According to DFT (r2SCAN), Be12GeB6 [P1, #1] has a 633 nm reflectivity contrast between light polarizations of 5 points and an a* minus b* in the CIE L*a*b* colour space of 43. According to isotropic Eliashberg theory in r²SCAN, ScMo2C2H [P-3m1] (spin-orbit: if heavy) has an isotropic Eliashberg Tc of 11.4 K. According to hybrid DFT (HSE06), Cs2SeO4 [Pnma, #62] has a calculated minimum direct band gap of 6.04 eV, a calculated fundamental gap including spin–orbit effects of 6.04 eV, a ρ_calc of 4.30 g/cm³ and a formation energy with respect to competing phases of -189 meV per atom. In experiments on Cs2SeO4 (Pnma), the density is 4.4528 g/cm³ (293 K). At the Boltzmann equation in the hybrid HSE06, with Be's mass set to 27 level, CuBeO2 [P42/mmc, #131] (temperature: 300, mass of: Be, mass: 27.0) (remark: without scattering by spins) shows a HSE06 Boltzmann-transport mean phonon thermal conductivity at 300 K with mass substitution on one element of 59.65 W/m·K, a lattice thermal conductivity along the most conductive direction at 300 K from the Boltzmann transport equation (HSE06, atomic mass of one element changed) of 70.31 W/m·K, a smallest principal value of the HSE06 BTE lattice thermal conductivity tensor at 300 K with the mass of one element artificially altered of 38.34 W/m·K, a ratio of maximum to minimum directional lattice thermal conductivity at 300 K from the Boltzmann transport equation with HSE06 and a modified atomic mass for one element of 1.83, a mean lattice thermal conductivity κl at 300 K from HSE06 Boltzmann transport, with all elements monoisotopic and one assigned a different mass of 62.07 W/m·K and an a-axis lattice thermal conductivity at 300 K (BTE, HSE06, atomic mass of one element modified) of 70.31 W/m·K. At the DFT (r2SCAN) level, Ba4Y3AgAl4O15 [P63mc, #186] shows a ρ_calc of 5.62 g/cm³, a formation energy with respect to competing phases of 38 meV per atom and a cohesive energy of 6.18 eV atom⁻¹. According to DFT (r2SCAN), Li2PrGaS4 [I-42m, #121] (remark: 4f levels left out) has a calculated band gap of 2.45 eV. According to derived from AMSET without the carriers' screening of phonons (r²SCAN's bands fitted to HSE06's, with spin-orbit coupling), and from the phonons' Boltzmann equation (r²SCAN), Co3RhSn3Ge3Te6 [R-3] (temperature: 300) has a peak dimensionless figure of merit for electron carriers at 300 K with the calculated phonon thermal conductivity κph of 0.34. According to DFT (r2SCAN), a (001) slab of Li14Mg4Cd2ZnSi7Te28 [Cm, #8] has a surface energy σ of 0.21 J/m2. According to DFT (r2SCAN), ZrBeSi [P63/mmc, #194] (spin-orbit: if heavy) has an electrical resistivity of a square nanowire 8 nm wide at 300 K (r2SCAN, with any SOC correction) of 59.3 μΩ-cm. According to DFT (r2SCAN), marcasite-type RuP2 [Pnnm, #58] has a heat of formation of -0.69 eV atom⁻¹. According to Boltzmann equation in PET-MAD, on a structure that the potential relaxed and DFT didn't, Be2GeS4 [P-42m] (temperature: 300, grain: 20) has a ratio of coherences' conductivity κC to total lattice thermal conductivity at 300 K (Boltzmann equation, machine-learned force field) of 0.00 %, a relative contribution of four-phonon processes to the scattering of heat-carrying modes at 300 K, from the Boltzmann transport equation with a machine-learned potential of 3.0 %, a phonon mean-free-path at a normalised accumulated thermal conductivity of 0.5 at 300 K (Peierls–Boltzmann equation, ML interatomic potential) of 138.7 nm, an a-axis lattice thermal conductivity at 300 K (BTE, machine-learned potential) of 28.40 W/m·K, a phononic thermal conductivity κph parallel to the crystallographic b axis at 300 K from the BTE with a machine learning potential (MLP) of 28.40 W/m·K and a phonon thermal conductivity along the c axis at 300 K from the BTE with an ML potential of 34.55 W/m·K. According to DFT (PBEsol), the (10-11) surface of NiAs-type MgTe [P63/mmc] has a surface energy σ of 0.48 J/m2. At the DFT (r2SCAN) level, Hf2Ni [Fd-3m, #227] shows a heat of formation of -0.29 eV atom⁻¹. According to r²SCAN+D4, TiSe [P-6m2, #187] has a bulk modulus B of 126 GPa. According to r²SCAN+U, Mn6Ti5Ge7O30 [P-1, #2] has a heat of formation of -2.38 eV atom⁻¹. At the r²SCAN, harmonic level, HfO2 [Pa-3] shows a frequency of the lowest-lying optic mode at the Brillouin-zone centre (r²SCAN, imaginary taken as negative) of -138 cm-1, a r2SCAN wavenumber of the highest optical mode at Γ excluding the non-analytical term of 698 cm-1, a r2SCAN frequency of the softest cell-doubling mode (imaginary shown as negative) of -37 cm-1, a r²SCAN minimum phonon frequency (negative if imaginary, otherwise set to 0) of -138 cm-1 and a highest phonon frequency calculated with r2SCAN of 699 cm-1. Measurements on HfO2 (monoclinic, P21/c) find a highest zone-centre phonon of 774 cm⁻¹ (highest Raman-active mode, Raman spectroscopy). At the r²SCAN+U level, TiTaV2O5N [P1] shows a heat of formation of -2.53 eV atom⁻¹. At the G0W0@r²SCAN, with spin-orbit coupling where it matters, at 300 K level, Ga7AlSb4As4 [Pm, #6] shows a hole DOS effective mass (G0W0) of 0.38 m_0. At the r²SCAN+rVV10, for the best-conducting or the mean polarisation level, Ba2PbInO6 [C2/m, #12] shows a lowest plasmon energy for the electric field along the most conductive direction or averaged over directions of 1.66 eV. According to DFT (r2SCAN), ZrIBr [Cm, #8] has a heat of formation of -1.24 eV atom⁻¹. At the GW (G0W0@r²SCAN) level, baddeleyite-type NbON [P21/c] (start: r²SCAN) shows a calculated band gap of 2.47 eV. When NbON (P21/c) is measured, the band gap is 2.1 eV (film). At the DFT (r2SCAN) level, CsRbZnTiO4 [I-4, #82] shows a magnetic moment of 0.00 μB/atom. According to DFT (r2SCAN), Hf3ON3Cl [R-3m, #166] has a shear modulus of 13 GPa and an elastic modulus of 36 GPa. At the hybrid DFT (HSE06) level, NaGaGeO4 [Pnma, #62] shows a calculated minimum direct band gap of 4.64 eV, a calculated fundamental gap including spin–orbit effects of 4.64 eV, a ρ_calc of 5.27 g/cm³ and a formation energy with respect to competing phases of 80 meV per atom.